Calculated properties

At the r²SCAN level, rhombohedral Ba2BiTaO6 (under 3 GPa pressure) shows a theoretical bandgap energy of 2.84 eV. Experiment gives Ba2BiTaO6 (R-3) a band gap of 3.2 eV (film, 40 nm, optical absorption).

According to r²SCAN, orthorhombic In5GaN3Sb3 in Pmm2 has a formation energy from the elements of 0.13 eV per atom.

According to HSE06, monoclinic TaNbVO6 in Cm (120° magnetic spiral) has a max. atomic spin moment ms of 2.612 Bohr magnetons.

According to DD-RSH-CAM, trigonal KMgBiCl6 in P312 (under 3 GPa pressure) has a threshold energy for strong absorption (10 per micrometer) of 6.333 eV, an optical reflectance for 589 nm light of 8.200 %, an index of refraction at 589 nm of 1.802, an optical constant k at λ = 589 nm of 0.000, an index of refraction at 193 nm of 2.782 and an optical constant k at λ = 193 nm of 0.295.

At the HSE06 level, hexagonal RbIn2TlSe4 in P-6m2 shows a conduction-band effective mass of 0.30 m_0.

At the rev-vdW-DF2 level, rhombohedral Ag2TiCl6 in R-3 shows a min. optical phonon freq. at Γ (imag. as negative) of 19.90 cm⁻¹.

At the r2SCAN+D3(BJ)-ATM level, monoclinic C5H4Cl2OS2 in C2/c (in the C5H4Br2OS2 lattice) shows a theoretical Eg^dir of 3.377 eV.

At the HSE06 level, tetragonal LuNb2Al4 in I4/mmm ((001) biaxial strain, ε = +1%) shows an average volume per atom of 18.4 Å³/atom.

At the GGA-PBEsol level, monoclinic Al2SSe2 in Cc shows a theoretical Eg^dir of 2.525 eV.

According to HSE06, orthorhombic CuIn3Bi3 in Fmm2 has a DOS near EF (about ±0.2 eV) of 0.412 states/eV per atom.

According to GGA-PBEsol, tetragonal YSb2O4Cl in P4/mmm has a low-frequency dielectric constant of 35.4.

According to PET-OMat-S (machine-learned potential), In4B2N4AsP in Cm has a formation energy from the elements of -0.10 eV per atom.

According to rSCAN, CrB-type niobium monoboride has an average volume per atom of 11.4 Å³/atom. Experimentally, it has a volume of 11.39 Å³/atom (diffraction).

According to MS-B86bl, rhombohedral NiFe in R-3m has a magnetic moment per atom of 1.71 Bohr magnetons per atom. As measured, Fe0.5Ni0.5 (alloy, Fm-3m) has a saturation moment per atom of 1.69 μB (experimental value quoted from Swartzendruber et al.).

At the HISS level, orthorhombic MnO3Cl in Cmc21 shows a theoretical Eg^dir of 3.725 eV.

According to TPSS, Be2Si2BiAs3 in C2 has a theoretical bandgap energy of 0.56 eV.